Task: estimate the PBEsol result for 3R-AgGaO2 (-0.8% uniaxial deformation along [0001]) (remark: doubtful).
Answer: hole eff. mass (directional harmonic avg.) 0.647 m0

Task: estimate the B1WC result for monoclinic ordered SbGaS2.5Se0.5 (C2).
Answer: calculated Eg^dir 2.304 eV

Task: estimate the HSE06+D3 result for tetragonal CHN (I4mm) (at 1 GPa).
Answer: calculated Eg^dir 8.466 eV

Task: estimate the r2SCAN result for hexagonal Ni7Ta (P-6m2).
Answer: formation energy -0.1 eV atom⁻¹

Q: What does SG4 give for rhombohedral BeHg3S2Te2 (R3m)?
A: The lowest zone-centre optic mode frequency (negative when imaginary) is 13.14 cm^-1.

When C4H12I4N2 (P-1) at ambient pressure is measured, the volume is 14.74 Å³/atom (295 K, diffraction).
Q: What does PBEsol+D3(BJ) give for triclinic C4H12I4N2 (P-1) (under 3 GPa pressure)?
A: The volume per atom is 12 Å³/atom.

Task: estimate the r²SCANh result for triclinic C16H10HgN4O2 (P-1) (under 1.5 GPa pressure).
Answer: calculated VBM–CBM gap 2.5 eV

Task: estimate the r2SCAN result for Co5In2Ni (R3m) (+1% biaxial strain in the (10-10) plane).
Answer: density of states N(E) averaged over approximately EF ± 0.2 eV 0.765 states/eV per atom, electron spin polarization in an energy window around EF -56.07 %, largest single-site spin moment (m_max) 2.131 Bohr magnetons, strain energy Es 1.328 meV/atom and average in-plane normal stress (+ tensile, − compressive) 1.626 GPa